Simulation summary

Q: What does PBE0 give for Sr3Mn2O7 (I4/mmm) (remark: not the ground state)?
A: The calculated largest energy gap near the Fermi level is 1.565 eV, the calculated E_LUMO − E_HOMO is 1.565 eV and the maximum atom-resolved spin moment is 2.662 Bohr magnetons.

Task: estimate the hybrid DFT (HSE06) result for a neutral Pd-on-Au antisite defect in Pd2AuBi4 (No. 166) (vs. pure elements, 28 atoms/cell) (remark: doubtful: it includes the strain energy of another functional's geometry).
Answer: defect formation enthalpy ΔH_f -0.5 eV

Q: What does hybrid DFT (HSE06) give for SrNiO3 (R-3m)?
A: The net magnetic moment μ is 0.0 μB/atom.

Task: estimate the hybrid DFT (HSE06) result for Pb at the Al position (site 2 of 3) in TiCu6Al6 (No. 12) (1 out of 12) (remark: doubtful: it includes the strain energy of another functional's geometry).
Answer: substitution energy 1.7 eV

Q: What does DFT (PBEsol) give for MoNiAs(10-10) surface (No. 189) (20.6-Å-thick slab)?
A: The calculated band gap E_g is 0.0 eV.

Q: What does DFT (PBEsol) give for Y2IrGe (No. 11)?
A: The calculated band gap E_g is 0.0 eV.

Task: estimate the DFT (LDA) result for SrFeCoSi2(100) surface (No. 119) (5.9-Å-thick slab).
Answer: D(E) averaged from about 0.2 eV below to about 0.2 eV above E_F 0.862 states/eV per atom, degree of spin polarisation around E_F -33.69 % and maximum atom-resolved spin moment 1.541 Bohr magnetons

Task: estimate the vdW-DF-C09 result for neutral interstitial Sb in La2Ni4AuSb3 (No. 115) (30-atom host supercell).
Answer: D(E) averaged from about 0.4 eV below to about 0.4 eV above E_F 0.546 states/eV per atom

Q: What does hybrid DFT (HSE06) give for chalcopyrite ZnSiSb2(110) surface (10.7-Å-thick slab)?
A: The E_vac − E_CBM is 4.3 eV.

Task: estimate the rVV10 result for a sheet of HfZrTi2Se8 (C2/m) (1 layer).
Answer: WF 5.4 eV

Q: What does r2SCAN+D3(BJ) give for I at the Se position (site 3 of 3) in ordered MoSe1.75S0.25 (No. 160) (1 out of 14)?
A: The unit-cell edge length a is 6.600 angstrom, the c is 19.69 angstrom, the mean dopant–neighbour distance over the 3 closest atoms is 2.807 angstrom and the ΔV_atom/V_atom is 2.281 %.

Q: What does r2SCAN+SOC give for the (100) surface of Ir5Pt (Cmmm) (7.7 Å film) (remark: doubtful)?
A: The D(E) averaged from about 0.2 eV below to about 0.2 eV above E_F is 1.290 states/eV per atom.

Q: What does SevenNet-l3i5 (machine-learned potential) give for Mg4NiCu2(0001) surface (No. 166) (21.0-Å-thick slab)?
A: The E_surf is 0.7 J/m².

Task: estimate the DFT (r2SCAN) result for Ti2WAl9 (No. 69).
Answer: mass density 4.733 g/cc, average nearest-neighbor distance 2.684 angstrom, unit-cell edge length a 5.382 angstrom, b 8.442 angstrom, c 16.14 angstrom and mean bond length at the Ti site for 12-fold coordination 2.791 angstrom

Q: What does DFT (r2SCAN) give for Cs2BaCd2Te4(010) surface (No. 12) (9.4-Å-thick slab)?
A: The ionisation energy is 3.9 eV.

Q: What does optB86b-vdW give for the (10-11) surface of MnSn (P6/mmm) (7.4 Å film)?
A: The net magnetic moment μ is 1.4 μB/atom.

Task: estimate the optB86b-vdW result for BaPt4Al4 (I4/m).
Answer: D(E) averaged from about 0.2 eV below to about 0.2 eV above E_F 0.364 states/eV per atom

Q: What does r2SCAN+D3(BJ) give for a 2D slab of HfTaS2Se2 (No. 10) (1-layer-thick film)?
A: The cleavage energy is 0.4 J/m².

Q: What does r2SCAN+SOC give for Ag4Zn(110) surface (No. 12) (10.2-Å-thick slab) (remark: doubtful: it includes the strain energy of another functional's geometry)?
A: The E_surf is 1.1 J/m².

Q: What does PET-OMat-S (machine-learned potential) give for a neutral Mn vacancy defect in MnCu4ZnAl2 (No. 123) (vs. pure elements, 32 atoms/cell)?
A: The defect formation enthalpy ΔH_f is 0.9 eV.

Task: estimate the r2SCAN+rVV10 result for Mn substituting for W (next to 6 Mo and 2 W) in W5Mo7 (C2/m) (1 in 15).
Answer: substitution energy 0.4 eV

Q: What does DFT (PBEsol) give for SrMgZn2Si2 (No. 164)?
A: The lowest optical phonon frequency at Γ (imaginary shown as negative) is 27.97 cm-1.

Task: estimate the DFT (PBEsol) result for Mg3CdZn2Te3S3 (Pm).
Answer: harmonic average of the effective mass of holes over crystal directions 0.404 m_0 and mixing energy relative to Mg3CdZn2S6 and Mg3CdZn2Te6 in the R3m structure 40.68 meV/atom

Q: What does rVV10 give for neutral interstitial Be in Be2H4BNO3F2 (No. 146) (52-atom host supercell)?
A: The calculated largest energy gap near the Fermi level is 4.957 eV and the calculated E_LUMO − E_HOMO is 4.957 eV.
In experiments on undoped Be2H4BNO3F2 (R32), the optical gap is 8.12 eV (UV absorption edge).